Simulation summary

Task: estimate the r2SCAN+rVV10 result for Li3Pa3Se8 (R-3m).
Answer: mean atomic volume 27 Å^3/atom

Task: estimate the r2SCAN meta-GGA result for EuCu3Se3 (R-3).
Answer: mean atomic volume 21 Å^3/atom

Task: estimate the r2SCAN meta-GGA result for Mg2(PO4)Cl (Pna21).
Answer: mean atomic volume 13 Å^3/atom

Task: estimate the r2SCAN meta-GGA result for SrCu3Ga (Imma).
Answer: mean atomic volume 19 Å^3/atom

Task: estimate the r2SCAN meta-GGA result for Fe4RuIr5 (P4/mmm).
Answer: mean atomic volume 13 Å^3/atom

Experiment gives Sr2MnGaO5 (Ima2) a volume of 13.32 Å³/atom (diffraction).
Task: estimate the r2SCAN+U result for Sr2MnGaO5 (Fmmm).
Answer: mean atomic volume 13 Å^3/atom

Task: estimate the r2SCAN meta-GGA result for RbAg5F8 (C2/m).
Answer: mean atomic volume 15 Å^3/atom

Q: What does r2SCAN+rVV10 give for RbLiPaS3 (P21/m)?
A: The mean atomic volume is 27 Å^3/atom.

Task: estimate the r2SCAN meta-GGA result for BaAuIn6 (P4/mmm).
Answer: mean atomic volume 28 Å^3/atom

Task: estimate the r2SCAN meta-GGA result for Sc6AgZn5 (Cmmm).
Answer: mean atomic volume 19 Å^3/atom

Task: estimate the r2SCAN meta-GGA result for Ca3PtN (Pnma).
Answer: mean atomic volume 21 Å^3/atom

Q: What does r2SCAN meta-GGA give for La3MgPd8 (R3m)?
A: The mean atomic volume is 19 Å^3/atom.

Task: estimate the r2SCAN meta-GGA result for CsAgTeF6 (P1).
Answer: mean atomic volume 20 Å^3/atom

Q: What does r2SCAN meta-GGA give for Fe6CoRh5 (Immm)?
A: The mean atomic volume is 13 Å^3/atom.

Task: estimate the r2SCAN+rVV10 result for Cs2PdBr3F (Amm2).
Answer: mean atomic volume 34 Å^3/atom

Task: estimate the r2SCAN meta-GGA result for KIrIn3 (Pm-3m).
Answer: mean atomic volume 28 Å^3/atom